DFT results

Task: estimate the DFT (PBEsol) result for Pb2GeSiO8 in P3 (at the lattice parameters of Sn2GeSiO8).
Answer: mean distance to the nearest neighbour 1.738 Å and mean distance from the Pb site to its 4 nearest neighbours 2.040 Å

Task: estimate the DFT (PBE) result for NiAuSn8 in C222 (+1.5% [001] uniaxial strain).
Answer: longest distance from Au to its first shell of neighbours 2.956 Å and mean transverse strain -0.307 %

Task: estimate the MACE-MPA-0 (machine-learned potential) result for HgMnS2 in Cm.
Answer: energy of formation -0.3 eV/atom

Task: estimate the DFT (PBE) result for a 2D form of ScSbTe3.
Answer: electron affinity 4.8 eV

Q: What does SevenNet-0 (machine-learned potential) give for NbMo3 in P4/mmm (remark: without LO-TO splitting)?
A: The top optical phonon is 193 cm-1.

Q: What does DFT (LDA) give for MoAg in P-6m2 (remark: without LO-TO splitting)?
A: The top optical phonon is 209 cm-1.

Task: estimate the optB88-vdW result for GeSi3C3Sn in R3m (+1% [1-100] uniaxial strain, lateral dimensions fixed).
Answer: density of states within about 0.2 eV of the Fermi level 0.129 states/eV per atom

Task: estimate the SevenNet-0 (machine-learned potential) result for Al2CO in P-6m2.
Answer: energy of formation -1.2 eV/atom

In the lab, BaSi2 (P-3m1) shows a volume of 25.20 Å³/atom (diffraction).
Q: What does DFT (PBEsol) give for BaSi2 in R-3m?
A: The volume is 26 Å³/atom.

Task: estimate the PET-OMat-S (machine-learned potential) result for Au5Bi in R32.
Answer: lowest optical phonon at the zone centre (negative if imaginary) 42.26 cm⁻¹

Q: What does PET-OMat-S (machine-learned potential) give for Hf3TiNb2N6 in P-3m1 (biaxially strained by -0.75% in the (0001) plane)?
A: The volume is 11 Å³/atom.

Q: What does DFT (PBE) give for NbMo in Pm-3m?
A: The density of states within about 0.2 eV of the Fermi level is 0.586 states/eV per atom, the mean Fermi velocity is 8.382 10⁵ m/s, the shear modulus (Hill average) is 80.83 GPa, the Young's modulus (Hill average) is 215.7 GPa, the elastic constant C11 is 378.9 GPa and the elastic constant C12 is 136.3 GPa.

Task: estimate the RPBE result for LiAsO3 in R-3c (biaxially strained by +1.5% in the (0001) plane).
Answer: mean electron mass 0.45 m_e

Task: estimate the DFT (PBEsol) result for Hf5Al2C3 in R-3m (-2.4% biaxial strain in the (0001) plane) (remark: doubtful).
Answer: density of states within about 0.2 eV of the Fermi level 0.267 states/eV per atom

Q: What does rev-vdW-DF2 give for TiSi2C2Sn in P3m1?
A: The net moment is 0.0 μB/atom.

Task: estimate the DFT (PBEsol) result for SiC in P63/mmc.
Answer: density of states within about 0.2 eV of the Fermi level 0.110 states/eV per atom and energy relative to the Imm2 structure 102.8 meV/atom